DFT results

Na3NiF6 in P21/m by r2SCAN+U -> largest atomic moment 0.92 μB, magnetisation 0.00 T, lead of parallel spins over the best other order -33.8 meV per magnetic atom
Y6Co6Ni16Al in Fm-3m by DFT-r2SCAN -> largest atomic moment 1.85 μB, magnetisation 0.38 T, size of the spin polarisation at Fermi level 31 %, lead of parallel spins over the best other order 33 meV per magnetic atom
Ra2GdWO6 in Fm-3m by r2SCAN+U (remark: the magnetic order is undecided) -> largest atomic moment 6.82 μB, magnetisation 0.00 T, lead of parallel spins over the best other order -1 meV per magnetic atom
NaNiPO4·H2O in Pmn21 by r2SCAN+U+rVV10 -> largest atomic moment 1.71 μB, magnetisation 0.00 T, lead of parallel spins over the best other order -2 meV per magnetic atom
Li3FeO4(O2) in P-4c2 by DFT-PBE -> largest atomic moment 1.14 μB, magnetisation 0.00 T, lead of parallel spins over the best other order -45 meV per magnetic atom
Rb6K3Rh2O9 in C2/m by DFT-r2SCAN -> largest atomic moment 1.29 μB, magnetisation 0.00 T, lead of parallel spins over the best other order -26 meV per magnetic atom
V2O(PO4) in P-1 by DFT-r2SCAN -> largest atomic moment 1.96 μB, magnetisation 0.10 T, size of the spin polarisation at Fermi level 14 %, lead of parallel spins over the best other order -190 meV per magnetic atom; vs expt.: V2O(PO4) (C2/c): ordered moment 1.2 μB (single crystal, for V, 4 K, single-crystal neutron diffraction); VP0.5O2.5 (alloy, C2/c): saturation moment per atom 0.0675 μB (2 K, magnetisation)
NiOsO3(OH) in P21 by r2SCAN+U -> largest atomic moment 1.66 μB, magnetisation 0.00 T
V2F7 in Imma by r2SCAN+rVV10 -> largest atomic moment 1.50 μB, magnetisation 0.29 T, lead of parallel spins over the best other order 4 meV per magnetic atom
half-Heusler MnNiSb by r2SCAN+rVV10 -> largest atomic moment 3.86 μB, magnetisation 0.93 T, size of the spin polarisation at Fermi level 58 %, lead of parallel spins over the best other order 169.8 meV per magnetic atom; vs expt.: ordered moment 3.85 μB (for Mn, XMCD sum rules), saturation magnetisation 0.84 T (cubic, 298 K)
NaMoBr4 in I41md by DFT-r2SCAN -> largest atomic moment 2.10 μB, magnetisation 0.00 T, lead of parallel spins over the best other order -5 meV per magnetic atom
U2O3 in P-3m1 by r2SCAN+U -> largest atomic moment 2.20 μB, magnetisation 0.00 T, lead of parallel spins over the best other order -56 meV per magnetic atom
Mn2TaN3 in Cc by DFT-r2SCAN -> largest atomic moment 3.72 μB, magnetisation 0.00 T, lead of parallel spins over the best other order -268.4 meV per magnetic atom
MnVBr6 in R-3 by r2SCAN+U -> largest atomic moment 4.52 μB, magnetisation 0.33 T, lead of parallel spins over the best other order 7.2 meV per magnetic atom
TiFe3Co8Al4 in P4/mmm by DFT-r2SCAN -> largest atomic moment 2.97 μB, magnetisation 1.01 T, size of the spin polarisation at Fermi level 93 %, lead of parallel spins over the best other order 5 meV per magnetic atom
ZnMnF4 in I41md by r2SCAN+U -> largest atomic moment 4.23 μB, magnetisation 0.00 T, lead of parallel spins over the best other order -9 meV per magnetic atom